Mo<sub>3</sub>WTe<sub>8</sub> (P-6m2), neutral Mo antisite on the Te site (site 4 of 4), 36-atom cell, chemical potentials of the pure elements / optB86b-vdW (remark: doubtful: it includes the strain energy of another functional's geometry) / defect formation energy: 4.17 eV
Fe2SeTe (Pmmn), (100) surface, 7.8 Å film / LDA / density of states N(E) averaged over approximately E<sub>F</sub> ± 0.2 eV: 1.068 states/eV per atom / spin polarisation near the Fermi level: -36.30 % / maximum atom-resolved spin moment: 1.061 μB
Sn<sub>2</sub>GeSiO<sub>8</sub> (I-4) / MACE-MPA-0 (machine-learned potential) / formation energy from the elements: -1.94 eV atom⁻¹
Sn<sub>3</sub>S<sub>4</sub>Se<sub>2</sub>, nanosheet / HSE06@PBE (remark: doubtful) / ionization potential: 6.56 eV
Nb<sub>2</sub>Ta<sub>2</sub>AsP<sub>3</sub> (C2) / vdW-DF-cx / density of states N(E) averaged over approximately E<sub>F</sub> ± 0.4 eV: 0.219 states/eV per atom
AlRe<sub>2</sub>B<sub>2</sub> (Cmmm), (110)-oriented surface, t<sub>film</sub> = 8.8 Å / LDA (remark: doubtful: it includes the strain energy of another functional's geometry) / γ<sub>surf</sub>: 3.22 J m⁻²
PbSe, (001) surface slab, approx. thickness 9 Å, Mg instead of the outermost Pb / HSE06 / theoretical band gap: 0.91 eV
Sn<sub>2</sub>VTaS<sub>8</sub>, nanosheet / WC / density of states N(E) averaged over approximately E<sub>F</sub> ± 0.4 eV: 0.338 states/eV per atom / spin polarisation near the Fermi level: 50.36 % / maximum atom-resolved spin moment: 1.129 μB
L10 NiFe (P4/mmm) / MACE-MPA-0 (machine-learned potential) / average volume per atom: 11.4 Å3/atom; vs measured: volume 11.49 Å³/atom (diffraction)
IrLaSi<sub>3</sub> (I4mm), (100)-oriented surface, t<sub>film</sub> = 8.6 Å / r2SCAN / work function Φ: 4.08 eV
Al<sub>4</sub>RuOs (C2/m), (110)-oriented surface, t<sub>film</sub> = 11.8 Å / PBEsol / work function Φ: 4.38 eV
AlGaNP (P3m1) / PET-MAD-S 1.6 (machine-learned potential) (remark: without LO-TO splitting) / highest phonon wavenumber at q = 0 (without LO–TO splitting): 701 cm⁻¹